Calculated properties

## rhombohedral YCoH6 in R-3m, rhombohedral
rVV10 results
reciprocal of the direction-averaged inverse hole effective mass: 0.403 m_e
shear modulus (VRH average): 50.90 GPa
aggregate Young's modulus Y (VRH): 126.7 GPa
elastic stiffness coefficient c11: 173.6 GPa
elastic stiffness coefficient c12: 47.90 GPa

## tetragonal MgCdSi2P4 in I-4, tetragonal
PET-OMAD-S (machine-learned potential) results
shear modulus (VRH average): 29.06 GPa
aggregate Young's modulus Y (VRH): 77.53 GPa
elastic stiffness coefficient c11: 111.8 GPa
elastic stiffness coefficient c12: 57.29 GPa
elastic stiffness coefficient c13: 69.43 GPa
elastic stiffness coefficient c33: 86.66 GPa

## monoclinic HfPt3S3Se5 in Pm, monoclinic
PET-OMAD-S+D3(BJ) (machine-learned potential) results
remark: doubtful: it relaxed to a cell whose proportions differ from the given one's by over 8%; without LO-TO splitting
highest Γ-point phonon frequency: 362 cm^-1

## trigonal WVSe3Te in P3m1, trigonal
HSE06+D3(BJ) results
magnetization M: 0.18 μB/atom

## CaSn2S3 in P-3m1, on the lattice of CaSn2Se3
HSE06 results
remark: without LO-TO splitting
highest Γ-point phonon frequency: 234 cm^-1

## In2Al2P3As in P-4m2, on the lattice of In2Ga2P3As
PET-OMAD-S (machine-learned potential) results
remark: without LO-TO splitting
highest Γ-point phonon frequency: 415 cm^-1

## zincblende MgSe in F-43m, cubic
r²SCAN results
remark: without LO-TO splitting
highest Γ-point phonon frequency: 272 cm^-1

## tetragonal ScHfCu4 in P4/mmm, tetragonal
AM05 results
electronic DOS in a window of about ±0.2 eV centered on the Fermi energy: 0.440 states/eV per atom

## GaBAs2 in R3m, at 2.5 GPa
PBEsol results
calculated energy gap: 0.17 eV

## rhombohedral TiMo4 in R-3m, rhombohedral
r²SCAN results
lowest zone-center optical phonon frequency (negative if imaginary): 205.2 cm^-1

## 2H-YCuO2
PBEsol results
lattice parameter along the a axis: 3.512 Å
lattice constant c: 11.29 Å
theoretical density: 5.082 g/cm^3
average nearest-neighbor distance: 1.921 Å
measured: a = 3.522, c = 11.42 Å (powder)

## orthorhombic HfMo3CN3 in Amm2, orthorhombic
SevenNet-l3i5 (machine-learned potential) results
remark: doubtful: it relaxed to a cell whose proportions differ from the given one's by over 8%; without LO-TO splitting
highest Γ-point phonon frequency: 648 cm^-1